{"formula": "LaAu2Al", "sg": "R-3m", "xc": "PBEsol", "volume per atom [Å3/atom]": 22.0}
{"formula": "HfSnS4", "sg": "C2/m", "xc": "r2SCAN+D3(BJ)", "volume per atom [Å3/atom]": 22.9}
{"formula": "rock salt stannous sulfide", "sg": "Fm-3m", "observed": "volume = 24.39 Å³/atom (diffraction)", "xc": "HSE06", "volume per atom [Å3/atom]": 24.5}
{"formula": "MgSiO3 (magnesium metasilicate)", "sg": "R32", "observed": "MgSiO3 (Pbca): volume = 10.39 Å³/atom (diffraction)", "xc": "LDA", "volume per atom [Å3/atom]": 8.5}
{"formula": "V2TiWS8", "sg": "Pmm2", "xc": "r2SCAN+D3(BJ)", "volume per atom [Å3/atom]": 17.9}
{"formula": "Y4AsP2Se", "sg": "P2/m", "case": "+1.5% biaxial strain in the (001) plane", "xc": "BEEF-vdW", "volume per atom [Å3/atom]": 24.1}
{"formula": "In2Al3GaAs4P2", "sg": "Cm", "case": "at 2 GPa", "xc": "r²SCAN", "volume per atom [Å3/atom]": 23.2}
{"formula": "SrCu5", "sg": "F-43m", "observed": "SrCu5 (P6/mmm): volume = 16.21 Å³/atom (diffraction)", "xc": "PBEsol+D3(BJ)", "volume per atom [Å3/atom]": 14.2}
{"formula": "CrGa", "sg": "P2_13", "observed": "CrGa (R-3m): volume = 13.78 Å³/atom (diffraction)", "xc": "r²SCAN", "remark": "not the ground state; doubtful", "volume per atom [Å3/atom]": 13.2}
{"formula": "RbCdIrBr6", "sg": "P312", "xc": "HISS", "volume per atom [Å3/atom]": 34.8}
{"formula": "ScGaAl2N4", "sg": "Cmmm", "case": "+2% biaxial strain in the (100) plane", "xc": "r²SCAN", "volume per atom [Å3/atom]": 9.7}
{"formula": "cubic cadmium peroxide", "xc": "r2SCANh+SOC", "volume per atom [Å3/atom]": 12.4}
{"formula": "GaSb3Se3Te3", "sg": "Pm", "xc": "BEEF-vdW", "volume per atom [Å3/atom]": 31.2}
{"formula": "Ni5AuSn6", "sg": "R-3", "case": "at 4 GPa", "xc": "HSE06", "volume per atom [Å3/atom]": 17.2}
{"formula": "Sr3CdC4N8", "sg": "R-3m", "xc": "PBEsol", "volume per atom [Å3/atom]": 15.8}
{"formula": "Ga3P2As", "sg": "I-4m2", "case": "-3% biaxial strain in the (001) plane", "xc": "PET-OMat-S (machine-learned potential)", "volume per atom [Å3/atom]": 21.0}
{"formula": "SnCSi", "sg": "Imm2", "xc": "HSE12s", "volume per atom [Å3/atom]": 16.9}
{"formula": "Ba2Ca4HfO8", "sg": "I4/mmm", "xc": "MACE-MPA-0 (machine-learned potential)", "volume per atom [Å3/atom]": 17.4}
{"formula": "TiAu5", "sg": "Cmmm", "xc": "HSE06", "volume per atom [Å3/atom]": 17.4}
{"formula": "TiPtAu2", "sg": "Cmcm", "xc": "EAM (force field)", "volume per atom [Å3/atom]": 16.9}
{"formula": "SrPdF6", "sg": "Fm-3m", "case": "+2% biaxial strain in the (001) plane", "xc": "PBEsol", "volume per atom [Å3/atom]": 20.4}
{"formula": "Li3LaAs2", "sg": "P-3m1", "xc": "r²SCAN", "volume per atom [Å3/atom]": 19.3}
{"formula": "half-Heusler ScPdSb", "sg": "F-43m", "case": "+1% biaxial strain in the (001) plane", "xc": "LDA", "volume per atom [Å3/atom]": 20.3}
{"formula": "BaNiF6 (barium hexafluoronickelate(IV))", "sg": "R-3", "xc": "PBEsol", "volume per atom [Å3/atom]": 13.7}